Crystal  Symmetry  System  Functional  Remark  Result  observed
BaTi2O5  Pnma  -  Boltzmann equation in r²SCAN  -  share of the lattice thermal conductivity that is tunnelling between modes at 300 K by the Boltzmann equation in r2SCAN 13.63 %; ratio of the best direction's lattice thermal conductivity to the worst's at 300 K by the Boltzmann equation in r2SCAN 2.00; lattice thermal conductivity in r2SCAN at 300 K in the worst direction 2.67 W/(m K); mean width of the phonons, as a share of their frequency, at 300 K by the Boltzmann equation in r2SCAN 2.48 %; mean lattice thermal conductivity at 300 K by the Boltzmann equation in r2SCAN 3.85 W/(m K)  BaTi2O5 (C2): thermal conductivity = 0.0302 W/(cm K) (328.3 K)
(110) TaGe surface  Pnma  -  r2SCAN  -  surface energy 1.0 J/m²  -
Sr4Rh3C5  C2/m  -  r²SCAN, for the best-conducting or the mean polarisation  above a zero of ε1 at 1.65 eV that is too damped to count  energy of the lowest plasmon for the best-conducting or the mean polarisation 11.25 eV  -
ferroelectric LiNbO3  R3c  (01-12) surface  r2SCAN  -  surface energy 0.9 J/m²  -
La3Sc5O12  Ia-3d  -  r2SCAN  -  lattice thermal conductivity along a at 300 K by the Boltzmann equation in r2SCAN 3.76 W/(m K); lattice thermal conductivity along b at 300 K by the Boltzmann equation in r2SCAN 3.76 W/(m K); lattice thermal conductivity along c at 300 K by the Boltzmann equation in r2SCAN 3.76 W/(m K); free path beyond which half of the heat is carried at 300 K by the Boltzmann equation in r2SCAN 77.6 nm; mean lattice thermal conductivity with one isotope of each element at 300 K by the Boltzmann equation in r2SCAN 3.78 W/(m K); share of the heat-carrying phonons' scattering that is by four-phonon collisions at 300 K by the Boltzmann equation in r2SCAN 4.2 %  -
BiSiTe3  P-31m  -  r²SCAN+rVV10  -  lattice thermal conductivity in its best direction at 300 K by the Boltzmann equation in r2SCAN 2.96 W/(m K)  -
Ba3Cd5  P63/mmc  -  r2SCAN  -  density 6.03 g/cm³; energy above competing phases 40 meV/atom; cohesive energy 1.76 eV/atom; states at Fermi level 0.85 per eV per atom  -
BaGa2O3S  Imm2  -  r²SCANh  -  volume 17 Å³ per atom  -
(20-21) hcp palladium surface  P63/mmc  -  r2SCAN  -  work function 5.1 eV  Pd (fcc (A1), Fm-3m): work function = 4.99 eV
aluminum fluoride  Pm-3m  -  r2SCAN  -  bulk modulus 136 GPa  AlF3 (R-3c): bulk modulus = 53.06 GPa (powder, 295 K, diamond-anvil X-ray diffraction)
AgIn2AsSe2  I-4m2  -  HSE06  -  theoretical band gap 0.5 eV  -
Li3Sc5S8  R-3m  -  r2SCAN  -  resistivity at 300 K of a square wire 8 nm wide in r2SCAN, with any correction for spin-orbit coupling 60.6 μΩ cm; Drude lifetime of the electrons at 300 K in r2SCAN, with any correction for spin-orbit coupling 15.1 fs; phonon-limited resistivity at 77 K by Ziman's formula in r2SCAN, with any correction for spin-orbit coupling 2.94 μΩ cm; plasma energy in r2SCAN, with any correction for spin-orbit coupling 3.35 eV; rise of the phonon-limited resistivity with temperature at 300 K 0.392 % per K; ratio of the highest to the lowest resistivity by direction in r2SCAN, with any correction for spin-orbit coupling 1.08  -
Pt3Sb2  Ibam  -  r²SCAN, calibrated  -  isomer shift of ¹²¹Sb 0.00 mm/s  -
double perovskite calcium magnesium tungstate  -  -  MPB, on r²SCAN with the gap of HSE06  -  least pitch of two waveguides at 450 nm 725 nm  -
N2S3O  Cc  -  r²SCAN+rVV10  -  theoretical band gap 2.3 eV  -
LiInGe2O6  C2/c  -  derived from HSE06, and from the Bethe-Salpeter equation (on r²SCAN's bands, from G0W0's gap), with any spin-orbit correction  -  photon energy of the first bright exciton, with its try's spin-orbit shift 5.08 eV  -
BaIn2Te4  Cccm  -  HSE06  -  least vertical distance from the electrons' band to the next, near its edge, in HSE06, up to 5 eV 0.85 eV  -
Y2Ni2Ga  Immm  -  r2SCAN  -  energy of formation -0.6 eV per atom  -
ErBiO3  R3c  -  HSE06  with a line 93% as strong at 249 cm⁻¹  frequency of the strongest infrared line in HSE06 342 cm⁻¹  -
perovskite barium stannate  -  -  DD-r²SCANH with spin-orbit coupling  -  theoretical band gap 3.7 eV  band gap = 3.1 eV (perovskite)
strontium orthogermanate  P21/c  -  r2SCAN  -  lattice thermal conductivity along a at 300 K by the Boltzmann equation in r2SCAN 1.77 W/(m K); lattice thermal conductivity along b at 300 K by the Boltzmann equation in r2SCAN 2.49 W/(m K); lattice thermal conductivity along c at 300 K by the Boltzmann equation in r2SCAN 1.79 W/(m K); free path beyond which half of the heat is carried at 300 K by the Boltzmann equation in r2SCAN 14.6 nm; mean lattice thermal conductivity with one isotope of each element at 300 K by the Boltzmann equation in r2SCAN 2.00 W/(m K); share of the heat-carrying phonons' scattering that is by four-phonon collisions at 300 K by the Boltzmann equation in r2SCAN 10.1 %  -
YRh4Ge2  Pnma  -  r2SCAN  -  theoretical band gap 0.0 eV  -
AuAlS2  R-3m  -  HSE06  -  net moment 0.0 μB per atom  -
ZnGaAlO4  Imma  -  HSE06  -  theoretical band gap 5.1 eV  -